{"formula": "HfZr2TiN4", "sg": "P4mm", "case": "Nb substituting for Zr (site 1 of 2), 1 in 8", "xc": "r2SCAN", "ΔE_sub [eV]": 1.42}
{"formula": "Zr4In2N", "sg": "No. 141", "xc": "SevenNet-l3i5 (machine-learned potential)", "lowest ω_opt(Γ) (< 0 if imaginary) [cm⁻¹]": 47.94}
{"formula": "Cd3O2Cl2", "sg": "P21/c", "case": "(010) surface, 10.1 Å film", "xc": "r2SCAN", "surface energy σ [J/m^2]": 0.64}
{"formula": "(001) Co8In surface", "sg": "No. 139", "case": "thickness t = 5.3 Å", "xc": "HSE06", "remark": "doubtful: it includes the strain energy of another functional's geometry", "surface energy σ [J/m^2]": 1.43}
{"formula": "(010) SrTaF7 surface", "sg": "No. 11", "case": "thickness t = 7.2 Å", "xc": "HSE12s", "computed lowest direct bandgap [eV]": 8.608}
{"formula": "Nb3VRh4In2", "sg": "No. 38", "xc": "HSE06", "E_form [eV/atom]": -0.51}
{"formula": "Cu3Sn", "sg": "No. 194", "case": "Cd_Cu defect, 1 in every 18 substituted", "xc": "PBEsol", "density of electronic states g(E) within roughly 0.4 eV on either side of the Fermi level [states/eV per atom]": 0.249}
{"formula": "Hf2Ni12P7", "sg": "No. 174", "case": "W_Hf defect (18-fold site), 1 in every 4 substituted", "xc": "HSE06", "ΔE_sub [eV]": 3.36}
{"formula": "Ag3GaAl2", "sg": "No. 59", "case": "neutral H_i defect, 24-atom supercell", "xc": "r2SCAN", "density of electronic states g(E) within roughly 0.4 eV on either side of the Fermi level [states/eV per atom]": 0.212}
{"formula": "(100) Ru2Si surface", "sg": "No. 12", "case": "thickness t = 14.6 Å", "xc": "PBEsol", "surface energy σ [J/m^2]": 3.03}
{"formula": "Ba2HgSbBi", "sg": "No. 36", "case": "S_Sb defect, 1 in every 6 substituted", "xc": "HSE06", "computed maximum gap around the Fermi energy [eV]": 0.243, "computed HOMO-LUMO gap [eV]": 0.000}
{"formula": "PbFCl-type NdSeF", "xc": "PBEsol", "lattice constant a [Å]": 3.992, "lattice parameter c [Å]": 7.029, "experimental value": "a = 4.02 Å (powder XRD)"}